crystal	space group	theory	volume [Å³ per atom]	measured
NiAlSi	I4/mmm	r²SCAN	13.8	-
Be3OF4	P2/m	r²SCAN	9.7	-
ZrBr	Pnma, orthorhombic	PBE	22.7	ZrBr (R-3m): volume = 24.86 Å³/atom (diffraction)
Co₃Be₂Si	P3̄m1, trigonal	PBEsol	9.0	-
FeCoP3Se	P-1	r²SCAN	13.8	-
Hf₄Os₆IrGe₆	Im3̄m, cubic	r²SCAN	15.9	-
Cu3MoCl6	R-3	r2SCAN+rVV10	24.3	-
Mn₂Ru	Pnma, orthorhombic	r²SCAN	13.7	-
Ce₂Co₅B₂	R3̄m, rhombohedral	r²SCAN	12.2	Ce2Co5B2 (P63/mmc): volume = 12.58 Å³/atom (diffraction)
Tl₂AgI₃	R3̄, rhombohedral	r2SCAN+rVV10	34.4	volume = 34.87 Å³/atom (diffraction)
Mg₂HfZrN₄	Imma, orthorhombic	r²SCAN	11.4	-
K2LiInF6	R3	PBE0	16.3	-
Hf6Pt2As	P-62m	r²SCAN	19.6	-
Ti2Be17	R-3m	r²SCAN	8.8	-
Mn₂SeS	Cmc2₁, orthorhombic	r2SCAN+rVV10	22.5	-
ZrTa₅B₄C₄	R3̄m, rhombohedral	r²SCAN	10.5	-